Calculated properties

formula & symmetry & case & observed & method & remark & result \\
\hline
IrTe2 & P-3m1 & - & - & DFT-PBEsol & - & net spin moment 0.00 μB/atom \\
infinite-layer SrFeO2 & P4/mmm & - & - & r²SCAN, averaged at 300 K & - & average effective mass of holes 0.817 m_e \\
Ba2ZnN2 & I4/mmm & - & - & r²SCAN+rVV10 & - & theoretical Kane energy at the minimum direct band gap 0.00 eV \\
Mg2PbP2 & P-3m1 & - & - & r²SCAN+rVV10 & - & lowest zone-centre optical mode frequency 61 cm-1; highest Γ-point phonon frequency including LO–TO splitting 367 cm-1; average frequency of the IR-active modes 73 cm-1 \\
MgPdPt & Imm2 & - & - & DFT-r2SCAN & - & net spin moment 0.00 μB/atom \\
NbSm3O7 & Amm2, #38 & - & - & DFT-HSE06 & 4f levels left out & theoretical direct gap Eg^dir 4.50 eV \\
Al2ZnPt2Si & P-4m2, #115 & - & - & DFT-PBEsol & - & square-wire resistivity ρ (w = 8 nm, T = 300 K) 22.3 uOhm cm \\
NaZnMoO5H & P212121, #19 & - & - & r²SCAN+rVV10 & - & net spin moment 0.00 μB/atom \\
Li2KP2 & I4/mmm, #139 & - & - & DFT-r2SCAN & - & net spin moment 0.00 μB/atom \\
alphaII-vanadyl phosphate & - & - & VO(PO4) (Pnma): volume 11.87 Å³/atom (diffraction) & DFT-r2SCAN & - & atomic volume 11.4 Å³ per atom \\
ThC2 & C2 & - & ThC2 (monoclinic, C2/c): formation enthalpy -117.2 kJ/mol (298 K) & r²SCAN+rVV10 & - & formation energy -0.39 eV/atom \\
AlPS4 & Cmcm & - & - & optB86b-vdW & - & mass density 2.30 g/cm^3 \\
Al2GaN3 & P3m1, #156 & - & - & DFT-r2SCAN & - & net spin moment 0.00 μB/atom \\
hurlbutite (CaBe2P2O8) & - & - & volume 10.93 Å³/atom (diffraction) & DFT-r2SCAN & - & atomic volume 10.9 Å³ per atom \\
tin disulfide & P63/mmc, #194 & - & SnS2 (berndtite, P-3m1): formation enthalpy -36.7 kcal/mol & r²SCAN+rVV10 & - & formation energy -0.49 eV/atom \\
PdP2O6 & Pmna, #53 & - & - & DFT-r2SCAN & - & r2SCAN BTE coherent share of κ_lat at 300 K 2 %; r2SCAN Boltzmann-transport lattice thermal conductivity κl along the best-conducting direction at 300 K 21.63 W/mK; isotropic average of the lattice thermal conductivity tensor at 300 K without isotopic disorder (phonon Boltzmann equation, r2SCAN meta-GGA) 15.24 W/mK; Γ_4ph/Γ_total of heat-carrying phonons at 300 K (r2SCAN, BTE) 15 % \\
SnNi2Y2 & Immm, #71 & - & - & DFT-r2SCAN & - & r2SCAN electron-phonon resistivity at 300 K in the lowest-resistivity direction 28.79 uOhm cm \\
CaIn2P2 & P63/mmc & - & - & DFT-r2SCAN & - & electron density-of-states effective mass 0.60 m_e; lightest principal electron mass 0.22 m_e; effective electron mass mn* in the direction of largest mass 0.34 m_e; energy separation to the next conduction band at the CBM 0.32 eV; DOS effective mass md* for holes 0.38 m_e; effective hole mass mh* along the direction of smallest mass 0.09 m_e \\
CuSiPS & Pmn21, #31 & - & - & DFT-r2SCAN & - & formation energy -0.42 eV/atom \\
Be2Pt2Si & P3m1, #156 & - & - & phonons alone in r²SCAN, at 300 K & - & r2SCAN electron mean free path at 300 K 7.7 nm \\
tetragonal germanium phosphide & I4mm, #107 & - & - & DFT-PBEsol & - & square-wire resistivity ρ (w = 8 nm, T = 300 K) 14.5 uOhm cm \\
potassium trichloride & Pnma, #62 & - & - & DFT-HSE06 & - & formation energy -1.04 eV/atom \\
LuYBi2 & R-3m & - & - & phonons alone in PBEsol, at 300 K & - & electron mean free path at 300 K 27.6 nm \\
stannite-type copper magnesium tin selenide & - & element: Sn & - & r²SCAN+rVV10 & - & site-to-site spread in ¹¹⁹Sn isomer shift (δ_max − δ_min) 0.00 mm/s; ¹¹⁹Sn Mössbauer quadrupole splitting ΔEQ 0.01 mm/s \\
GaLaH6 & R-3, #148 & temperature: 300, bands: hse06, carriers: holes, doping: 19 & - & strained cells' stresses (r²SCAN) & - & longitudinal elastic constant supplied to AMSET 115 GPa \\
KLi6TaO6 & R-3m & - & - & DFT-r2SCAN & - & net spin moment 0.00 μB/atom \\
NbTiB4 & Pmmm, #47 & - & - & DFT-r2SCAN & - & mass density 5.73 g/cm^3; formation energy ΔEcp relative to the most competing phases -3 meV atom⁻¹; atomization energy per atom 6.93 eV/atom; electronic density of states at the Fermi level N(EF) 0.24 per eV per atom \\
Nb3LiI8 & P3m1, #156 & - & - & DFT-HSE06 & - & theoretical band gap Eg 1.44 eV \\
SnGeI4 & Pmm2 & - & - & rev-vdW-DF2 & - & atomic volume 38.9 Å³ per atom \\
rock-salt tin antimonide & - & - & - & PBEsol with the coupling to phonons & - & Sommerfeld coefficient 3.40 mJ/(mol K²) \\
InHgNb4Ti2 & Pmmm, #47 & - & - & DFT-r2SCAN & - & formation energy -0.03 eV/atom \\
Zr3Si2 & P4/mbm, #127 & - & formation enthalpy -92 kcal/mol (tetragonal) & DFT-r2SCAN & - & formation energy -0.93 eV/atom \\